Simulation summary

According to DFT-PBEsol, Cd4Mg2SeTe5 in Cm has a volume of 32.8 Å³ per atom. At the PET-OMat-S (machine-learned potential) level, CoLa6Sn2 in P-62m (-0.75% biaxial strain in the (0001) plane) shows a volume of 30.7 Å³ per atom. According to LAK, antifluorite Mg2Si has a volume of 21.0 Å³ per atom. Experiment gives Mg2Si (Fm-3m) a volume of 21.22 Å³/atom (diffraction). According to hybrid DFT (HSE06), In5As3S3 in Pmm2 (+1.2% biaxial strain in the (010) plane) has a volume of 29.3 Å³ per atom. According to Stillinger-Weber (force field), CdHgSeTe4Zn3 in Pm (-1.5% uniaxial strain along [010]) has a volume of 29.0 Å³ per atom. According to DFT-PBEsol, BiS3ScSe2Sn2 in Cm (+2.4% biaxial strain in the (001) plane) has a volume of 26.4 Å³ per atom. At the PET-OMAD-S+D3(BJ) (machine-learned potential) level, C8H6Br4 in P-1 shows a volume of 13.7 Å³ per atom. When it is measured, the volume is 14.70 Å³/atom (100 K, diffraction). At the PET-OMAD-S (machine-learned potential) level, AlCuZr in P-62m shows a volume of 16.2 Å³ per atom.